In the lab, unstrained AlN (zincblende, F-43m) shows a band gap of 5.4 eV (0 K).
Q: What does HSE06@PBE give for cubic aluminum nitride (space group F-43m, no. 216) (-0.8% isotropic strain within the (110) plane)?
A: The computed band-gap energy is 4.56 eV.

Task: estimate the GGA-PBEsol result for AuCuSb (space group P4/nmm).
Answer: density of states N(E) averaged over approximately E_F ± 0.2 eV 0.319 states/eV per atom

Task: estimate the r²SCAN result for Ba2SrTi3O9 (space group Pmm2) (+1% uniaxial strain along [010]).
Answer: cell volume per atom 12.7 Å³/atom

Q: What does SCAN give for Sn2GePb (space group P3m1) (-3% uniaxial strain along [0001], other dimensions held)?
A: The density of states N(E) averaged over approximately E_F ± 0.2 eV is 0.158 states/eV per atom, the average v_F is 4.027 10⁵ m/s and the axial stress under uniaxial loading (tensile positive) is -2.757 GPa.

Task: estimate the GGA-PBE result for rutile ZnF2 (space group P42/mnm) (+1.6% biaxial strain in the (001) plane).
Answer: strain-induced change in total energy 1.756 meV/atom and average of the two in-plane principal stresses (tension taken as positive) 1.812 GPa

Q: What does GGA-PBEsol give for IrMo2Al (space group P4/mmm, no. 123)?
A: The directionally averaged resistivity–mean free path product is 16.61 10⁻¹⁶ Ω m², the resistivity–mean free path product in the basal plane is 13.09 10⁻¹⁶ Ω m², the ρλ along the c-axis is 35.92 10⁻¹⁶ Ω m², the Poisson's ratio (Voigt–Reuss–Hill average) is 0.305, the polycrystalline longitudinal elastic wave velocity v_l is 5.811 km/s and the polycrystalline transverse sound velocity is 3.079 km/s.

Q: What does GGA-PBEsol give for CoNiSi4 (space group P4/mmm, no. 123)?
A: The unit-cell edge length a is 3.775 Å, the cell parameter along the c axis is 5.324 Å, the theoretical density is 5.033 g/cm^3, the average nearest-neighbour interatomic distance is 2.301 Å, the minimum first-shell distance around Ni is 2.322 Å and the longest Ni bond length in the first coordination shell is 2.322 Å.

When ScB2 (P6/mmm) is measured, the volume is 10.08 Å³/atom (diffraction).
Q: What does GGA-PBE give for AlB2-type scandium diboride?
A: The cell volume per atom is 10.1 Å³/atom.